Calculated properties

crystal & space group & case & theory & remark & result & experimental value \\
\hline
tetragonal Co$_{2}$NiPtZr$_{8}$ & P422 & - & PET-OMat-S (machine-learned potential) & - & shear modulus (VRH average) 21.53 GPa; Hill-averaged Young's modulus 60.83 GPa; c$_{11}$ 152.4 GPa; c$_{12}$ 130.0 GPa; c$_{13}$ 89.21 GPa; c$_{33}$ 138.6 GPa & - \\
hexagonal Al$_{3}$Ge$_{2}$PtZr$_{3}$ & P-62m & - & PBEsol & - & crystal density 7.430 g/cm3; mean NN distance 2.643 angstrom; lattice parameter along the a axis 6.804 angstrom; c lattice constant 3.874 angstrom; mean bond length between the Pt site and its 9 nearest neighbours 2.628 angstrom & - \\
tetragonal BaBi$_{4}$Cs$_{4}$Sr$_{3}$ & I-42m & -0.8% biaxial strain in the (001) plane & r2SCAN & - & lowest zone-center optical phonon frequency (negative if imaginary) 26.36 1/cm & - \\
tetragonal AuBaCd$_{2}$Zn & I4mm & - & r2SCAN & - & bulk resistivity at room temperature 29.5 μΩ-cm & - \\
tetragonal AgLaSb$_{2}$ & P4/nmm & - & HSE06 & without LO-TO splitting & top zone-centre optical mode 154 1/cm & highest zone-centre phonon 151 cm⁻¹ (single crystal, 295 K, Raman) \\
rhombohedral Al$_{4}$In$_{3}$P$_{7}$ & R3m & - & HISS & - & calculated min. direct gap 3.049 eV & - \\
tetragonal InN$_{2}$Y & I4$_{1}$/amd & - & PBEsol & - & hole effective mass (harmonic mean over directions) 0.625 m₀; shear modulus (VRH average) 97.74 GPa; Hill-averaged Young's modulus 245.8 GPa; c$_{11}$ 272.3 GPa; c$_{12}$ 87.35 GPa & - \\
rhombohedral AsBa$_{3}$H$_{3}$Mg$_{3}$N$_{2}$ & R3 & - & MACE-MPA-0 (machine-learned potential) & - & c$_{44}$ 31.08 GPa; Poisson's ratio ν$_{H}$ in the Hill approximation 0.279; longitudinal wave speed c$_{L}$ in a polycrystal 4.151 km s⁻¹; aggregate shear-wave velocity V$_{S}$ 2.298 km s⁻¹; Debye temperature Θ$_{D}$ from the average sound velocity 284.3 K & - \\
tetragonal AlCuMg$_{2}$S$_{4}$ & I-42m & - & r2SCAN & - & E$_{form}$ -1.31 eV per atom & - \\
scheelite-type CaMoO4 & I41/a & - & LDA & - & mean atomic volume 12.3 Å^3/atom & volume 12.98 Å³/atom (diffraction) \\
trigonal bismuth sulfoiodide (BiSI) & P3m1 & - & HSE06+D3 & - & mean atomic volume 33.4 Å^3/atom & BiSI (Pnma): volume 29.62 Å³/atom (diffraction) \\
tetragonal Ta$_{2}$Te & P4/nmm & - & optB88-vdW & - & mean atomic volume 22.4 Å^3/atom & - \\
tetragonal F$_{4}$La$_{2}$SrTe$_{2}$ & I4/mmm & - & PBEsol & - & m$_{e}$* 0.45 m₀ & - \\
tetragonal Al$_{5}$Rh$_{4}$Ru & P4/mmm & - & r²SCAN+rVV10 & - & DOS near E$_{F}$ (about ±0.2 eV) 0.219 states/eV per atom & - \\
KLi2SbSe2S2 & Fmm2 & - & r²SCAN+D3(BJ) & - & relative permittivity ε$_{r}$ (electronic contribution, averaged over directions) 4.601; long-wavelength refractive index n$_{∞}$ averaged over polarisation directions 2.145 & - \\
B4PAs2Sb & Pmm2 & +0.5% biaxial strain in the (100) plane & r2SCAN & - & ΔE vs. the undeformed cell 0.738 meV atom⁻¹; ⟨σ$_{∥}$⟩ (tension positive) 1.745 GPa & - \\